At the GGA-PBEsol level, NbRuRhAl (P4mm) shows a density of states within about 0.2 eV of the Fermi level of 0.638 states/eV per atom, a mean Fermi velocity of 4.158 10⁵ m/s, a shear modulus (Hill average) of 92.95 GPa, a Young's modulus (Hill average) of 245.5 GPa, an elastic constant C11 of 337.8 GPa and an elastic constant C12 of 151.6 GPa. At the r²SCAN level, ZnIn2 (Fm-3m, #225) shows a density of states within about 0.2 eV of the Fermi level of 0.349 states/eV per atom, a mean Fermi velocity of 13.50 10⁵ m/s, a shear modulus (Hill average) of 15.15 GPa, a Young's modulus (Hill average) of 41.27 GPa, an elastic constant C11 of 71.89 GPa and an elastic constant C12 of 38.98 GPa. In the lab, Ti (P63/mmc) at ambient pressure shows a plasma energy of 2.52 eV (Drude fit by eye to infrared optical constants). According to r²SCAN, α-titanium (P6_3/mmc, #194) (at 1.5 GPa) has a density of states within about 0.2 eV of the Fermi level of 0.891 states/eV per atom, a mean Fermi velocity of 3.043 10⁵ m/s, a Drude plasma energy (mean over directions) of 3.943 eV, a Drude plasma energy (in the basal plane) of 3.876 eV, a Drude plasma energy (along c) of 4.075 eV and a resistivity times mean free path, ρλ (mean over directions) of 11.98 10⁻¹⁶ Ω m². At the PW91 level, Ta3Al5 (P4/mmm) shows a density of states within about 0.2 eV of the Fermi level of 0.438 states/eV per atom. According to GGA-PBEsol, HfTiB2 (P4/mmm, #123) has a density of states within about 0.2 eV of the Fermi level of 0.570 states/eV per atom, a mean Fermi velocity of 6.154 10⁵ m/s, a shear modulus (Hill average) of 89.64 GPa, a Young's modulus (Hill average) of 230.3 GPa, an elastic constant C11 of 291.8 GPa and an elastic constant C12 of 185.6 GPa. At the r²SCAN level, antiperovskite Sc3AlC (Pm-3m, #221) (remark: doubtful) shows a density of states within about 0.2 eV of the Fermi level of 0.133 states/eV per atom. According to r²SCAN, Nb2CGa (P6_3/mmc, #194) (on the lattice of Nb2CP) has a density of states within about 0.2 eV of the Fermi level of 0.352 states/eV per atom. According to optB88-vdW, tungsten diarsenide (C2/m, #12) has a density of states within about 0.2 eV of the Fermi level of 0.397 states/eV per atom. According to SCAN, rock salt titanium carbide (Fm-3m, #225) has a density of states within about 0.2 eV of the Fermi level of 0.130 states/eV per atom. According to WC, lanthanum aluminum germanide (P4/nmm, #129) has a density of states within about 0.2 eV of the Fermi level of 0.663 states/eV per atom. At the AM05 level, hcp scandium (P6_3/mmc, #194) shows a density of states within about 0.2 eV of the Fermi level of 1.931 states/eV per atom and a mean Fermi velocity of 2.424 10⁵ m/s. At the optB88-vdW level, BaAu2 (P6/mmm, #191) (+1% biaxial strain in the (10-10) plane, other dimensions held) shows a density of states within about 0.2 eV of the Fermi level of 0.321 states/eV per atom, a mean Fermi velocity of 6.263 10⁵ m/s, an energy relative to the unstrained cell of 1.529 meV/atom and a mean in-plane stress, positive in tension of 0.976 GPa.